DFT results

MEAM (force field) gives the (100) surface of Fe7Co [I4/mmm] (5.9 Å film) a γ_surf of 2.35 J/m².
HSE06 hybrid DFT gives a NbScO₄(110) slab [C2/m, #12] (11.1 Å film) a calculated band gap Eg of 5.08 eV. Measurements on bulk NbScO4 (monoclinic wolframite-type, P2/c) find a band gap of 4.8 eV (powder, UV-vis diffuse reflectance).
HSE06 hybrid DFT gives a GaZn₂Ti₃(100) slab [Cmmm, #65] (5.9 Å film) (remark: doubtful: it includes the strain energy of another functional's geometry) a γ_surf of 1.87 J/m².
HSE06 hybrid DFT gives an In₅AgAu₃(100) slab [I-4m2, #119] (9.2 Å film) a near-Fermi-level density of states (DOS, window half-width ≈ 0.2 eV) of 0.349 states/eV per atom.
r2SCAN+rVV10 predicts that an arsenic atom occupying a tungsten lattice site in WZnO₄ [P2/c, #13] (1 in 4) has a calculated largest gap near EF of 2.756 eV and a calculated E_LUMO − E_HOMO of 0.000 eV.
HSE06 hybrid DFT gives a neutral Ca interstitial in Ca4RhAg3 [R-3m] (32-atom cell, from the pure elements) (remark: doubtful: it includes the strain energy of another functional's geometry) an E_f of 2.90 eV.
r2SCAN meta-GGA predicts that the (110) surface of FeCo6Ni2 [Immm] (9.3 Å film) has a mean nearest-neighbor separation of 2.368 Å, a z_max − z_min of the slab's atomic positions of 8.233 Å and a separation of the closest pair of atoms of 2.288 Å.
HSE12s gives BiAu₃Mg₂ [P4/mmm, #123] a calculated band gap Eg of 0.00 eV.
r2SCAN meta-GGA gives a neutral native iron interstitial in FeMgRb₂H₆ [P-3m1, #164] (60-atom cell, from the pure elements) an E_f of 3.69 eV.
DFT (PBEsol) predicts that Ga₃Pd₂PtMg₃ [P-62m, #189] has a lowest zone-center optical phonon frequency (negative if imaginary) of 81.15 1/cm.
HSE06+D3(BJ) gives VHf₂S₄Te₂ [C2/m, #12] a calculated band gap Eg of 0.00 eV.
DFT (PBEsol) predicts that the (100) surface of Ba2InTe4 [P21/m] (7.8 Å film) has a near-Fermi-level density of states (DOS, window half-width ≈ 0.2 eV) of 0.097 states/eV per atom.
DFT (PBEsol) gives a nitrogen atom occupying an oxygen lattice site in Sn₂OF₅ [C2/m, #12] (1 in 4) (remark: doubtful) a ΔE_sub of 4.49 eV.
optB88-vdW gives a palladium atom occupying a hafnium lattice site in rock salt HfC [Fm-3m, #225] (25% Pd) a near-Fermi-level density of states (DOS, window half-width ≈ 0.4 eV) of 0.496 states/eV per atom.
HSE06 hybrid DFT gives a neutral P interstitial in Y8Ge3PS4 [R-3m] (32-atom cell, from the pure elements) (remark: doubtful: it includes the strain energy of another functional's geometry) an E_f of 1.15 eV.
HSE06 hybrid DFT gives the (110) surface of AgCuAu2Sn2 [Cmme] (5.3 Å film) a workfunction of 4.46 eV.
r2SCAN meta-GGA gives Al₂AgLiS₄ [I-4, #82] an E_form of -1.22 eV atom⁻¹.
PET-OMAD-S (machine-learned potential) gives a hafnium atom occupying a tantalum lattice site (next to 4 Ga, 8 Ta and 3 Zr) in Ga₂Ta₃Zr [Fmm2, #42] (1 in 18) a ΔE_sub of -0.40 eV.
SevenNet-0 (machine-learned potential) gives Mg3Ru2PtSn3 [P-62m] a compression modulus of 100 GPa.
r2SCAN+D3(BJ)-ATM+SOC predicts that TaMoS4 [R3m] has a near-Fermi-level density of states (DOS, window half-width ≈ 0.4 eV) of 0.321 states/eV per atom.
MS-PBEl gives a thin (010)-oriented layer of Sc₆SiSe₅ (about 12 Å thick ({110} on the underlying cubic axes), with Y for the outermost Sc) a near-Fermi-level density of states (DOS, window half-width ≈ 0.2 eV) of 0.513 states/eV per atom.
optB88-vdW predicts that a ruthenium atom occupying a silicon lattice site in Zr₂Si [I4/mcm, #140] (1 in 8) has a near-Fermi-level density of states (DOS, window half-width ≈ 0.4 eV) of 0.789 states/eV per atom.
DFT (PBEsol) predicts that an Ag₂AuMg₃(110) slab [P4/mmm, #123] (9.3 Å film) has a calculated band gap Eg of 0.00 eV.
DFT (PBEsol) predicts that MnCuSrSe₃ [Cmcm, #63] (remark: without LO-TO splitting) has a top zone-centre optical mode of 212 1/cm.